Calculations on ScIn2N3 (space group P3m1) (-1% isotropic strain within the (0001) plane) with PET-MAD-S 1.6 (machine-learned potential) yield a volume of 15 Å^3/atom. Calculations on Ta3W5 (space group Im-3m) with HSE06 yield a volume of 16 Å^3/atom. Calculations on Mg2CdZnS4 (space group Cm) with SevenNet-0 (machine-learned potential) yield a volume of 23 Å^3/atom. As measured, unstrained MoP (P-6m2) has a volume of 14.35 Å³/atom (diffraction). With WC, we obtain for MoP (space group P-6m2) (+1.5% biaxial strain in the (0001) plane) a volume of 15 Å^3/atom. Calculations on SiGeCl4 (space group Pmn21) (+1% biaxial strain in the (100) plane) with r²SCAN+D3(BJ) yield a volume of 29 Å^3/atom. Calculations on BaPdTe (space group P-6m2) with r2SCAN yield a volume of 30 Å^3/atom. With PBEsol, we obtain for Mo6RhAl (space group Pm-3) a volume of 15 Å^3/atom. With LDA, we obtain for ordered Hg0.25Zn0.75Se0.5Te0.5 (space group Cm) a volume of 27 Å^3/atom. Calculations on HfZrNbTe6 (space group P3m1) with optPBE-vdW yield a volume of 31 Å^3/atom. Calculations on Sc2InAlN4 (space group Cmmm) with rev-vdW-DF2 yield a volume of 11 Å^3/atom. Calculations on ordered Ga0.8Al0.2N (space group I-4m2) with GFN1-xTB (tight binding) yield a volume of 13 Å^3/atom. With mBEEF, we obtain for RbScGeBr6 (space group P312) a volume of 36 Å^3/atom. As measured, unstrained ZnO (P63mc) has a volume of 11.90 Å³/atom (298 K, diffraction). With r2SCAN, we obtain for zinc monoxide (ZnO) (space group F-43m) (uniaxial strain ε = -0.8% along [110]) a volume of 12 Å^3/atom. With MS1, we obtain for SrIr3Ga2 (space group P6/mmm) a volume of 17 Å^3/atom. Calculations on BeZnTe2 (space group P-4m2) with PBEsol yield a volume of 25 Å^3/atom. Calculations on ordered TiSnTe1.5S0.5Se2 (space group P1) with r2SCAN yield a volume of 33 Å^3/atom.